DFT results

r2SCAN+D4 run on indium gallium aluminum arsenide InGa₄AlAs₆ in R3, no. 146, on the lattice of InGa4AlP6 finished: calculated Eg (direct) = 1.374 eV
DFT-PBEsol run on CoNi3Si4 in Pm, +3% biaxial strain in the (010) plane finished: cell parameter a = 5.313 angstrom, cell length b = 3.062 angstrom, lattice parameter c = 5.808 angstrom, D_calc = 6.105 g/cm^3, avg. NN distance rNN = 2.273 angstrom, minimum distance from Co to its nearest neighbors = 2.261 angstrom
DFT-r2SCAN run on lanthanum yttrium indium oxide LaYIn₂O₆ in P4/mmm, no. 123 finished: formation energy per atom = -2.4 eV/atom
DFT-PBEsol run on ordered Co₃As₀.₅P₀.₅ in C2, no. 5 finished: formation energy per atom = -0.2 eV/atom
DFT-PBE run on ordered Al₁.₅Ga₀.₅S₃ in R3, no. 146 finished: elastic stiffness coefficient c13 = 50.06 GPa, elastic stiffness coefficient c33 = 168.9 GPa, elastic stiffness coefficient c44 = 38.35 GPa, Poisson's ratio νH in the Hill approximation = 0.287, longitudinal wave speed cL in a polycrystal = 6.950 km/s, aggregate shear-wave velocity VS = 3.797 km/s
DFT-PBEsol run on cadmium manganese selenide CdMnSe₂ in R3̄m, no. 166, -2.4% biaxial strain in the (0001) plane finished: magnetic moment = 0.0 μB/atom
DFT-PBEsol run on GeO₆Si₂ in C2, no. 5 finished: cell parameter a = 8.659 angstrom, cell length b = 4.922 angstrom, lattice parameter c = 5.506 angstrom, D_calc = 3.181 g/cm^3, avg. NN distance rNN = 1.639 angstrom, β angle of the conventional unit cell = 90.64 deg
WC run on manganese(II) telluride in Cmcm, no. 63 finished: magnetic moment = 0.0 μB/atom
DFT-PBEsol run on L11 CuPt finished: (ρλ)_ab = 6.619 10⁻¹⁶ Ω m², ρ0 × λ (∥ c) = 14.82 10⁻¹⁶ Ω m²
PET-MAD-S 1.6 (machine-learned potential) run on zirconium copper silicide ZrCuSi₂ in P4/nmm, no. 129, -2% biaxial strain in the (001) plane finished: average volume per atom = 15 Å³ per atom
DFT-r2SCAN run on ScPb2NbO6 in Pmm2, +1.5% uniaxial strain along [010], other dimensions held finished: avg. NN distance rNN = 2.045 angstrom, minimum distance from O to its nearest neighbors = 1.812 angstrom, distance from oxygen to the furthest atom in its first coordination sphere = 2.283 angstrom
PBE+D3(BJ) run on Mo4S3Se3Te2 in P3m1, +0.8% biaxial strain in the (0001) plane finished: strain component in the direction normal to (0001) = -0.293 %
DFT-PBE run on lead tin telluride PbSn₄Te₅ in I4/mmm, no. 139 finished: calculated band gap = 0.2 eV
DFT-PBE run on alpha-tin, at 3 GPa finished: DOS within ~0.2 eV of EF = 0.055 states/eV per atom, arithmetic mean of the Voigt and Reuss shear moduli = 20.52 GPa, Young's modulus E in the Hill approximation = 54.15 GPa, elastic stiffness coefficient c11 = 69.29 GPa, elastic stiffness coefficient c12 = 40.43 GPa, elastic stiffness coefficient c44 = 25.97 GPa; vs expt.: Sn (Fd-3m) at ambient pressure: C11 = 69 GPa (semiconducting form), C12 = 29.3 GPa (inelastic neutron scattering), C44 = 32 GPa (inelastic neutron scattering data); Sn (I41/amd) at ambient pressure: shear modulus = 17.2 GPa; Sn (β (tetragonal), I41/amd) at ambient pressure: Young's modulus = 44 GPa
DFT-r2SCAN run on La5YO9 in R3 finished: calculated Eg (direct) = 4.434 eV
DFT (LDA) run on GeLi₂S₄Sr in I4̄2m, no. 121, +0.8% biaxial strain in the (001) plane (remark: without LO-TO splitting) finished: highest phonon wavenumber at q = 0 (without LO–TO splitting) = 393 cm-1
DFT-PBE run on BaBiHfNaO₆ in F4̄3m, no. 216 finished: average volume per atom = 15 Å³ per atom
DFT-PBEsol run on ordered CoGe₀.₂₅Si₀.₇₅ in R3, no. 146, +3.6% shear strain between [0001] and [11-20] finished: avg. NN distance rNN = 2.296 angstrom, minimum distance from Co to its nearest neighbors = 2.281 angstrom, distance from cobalt to the furthest atom in its first coordination sphere = 2.811 angstrom
PET-OMAD-S+D3(BJ) (machine-learned potential) run on trigonal tellurium in P3₂21, no. 154, +1.6% uniaxial strain along [11-20] (remark: doubtful) finished: lowest optical phonon frequency at Γ (imaginary shown as negative) = 47.83 cm-1
DFT-r2SCAN run on Mg2AsBr in R3m, at 8 GPa finished: calculated Eg (direct) = 0.792 eV
DFT-PBEsol run on barium manganate(V) in R3̄m, no. 166, +0.5% uniaxial strain along [0001] finished: average volume per atom = 15 Å³ per atom; vs expt.: unstrained Ba3Mn2O8 (R-3m): volume = 15.53 Å³/atom (295 K, diffraction)
PET-OMAD-S (machine-learned potential) run on cobalt gold silicide CoAuSi₄ in R3̄m, no. 166, -0.8% biaxial strain in the (10-10) plane finished: energy relative to the unstrained structure = 1.247 meV/atom, mean in-plane normal stress in the tension-positive convention = -1.637 GPa
DFT-PBEsol run on ZrCd2 in I4/mmm, -3% biaxial strain in the (001) plane (remark: without LO-TO splitting) finished: highest phonon wavenumber at q = 0 (without LO–TO splitting) = 165 cm-1
DFT-PBE run on YSb in Fm-3m, on the lattice of ScSb (remark: without LO-TO splitting) finished: highest phonon wavenumber at q = 0 (without LO–TO splitting) = 211 cm-1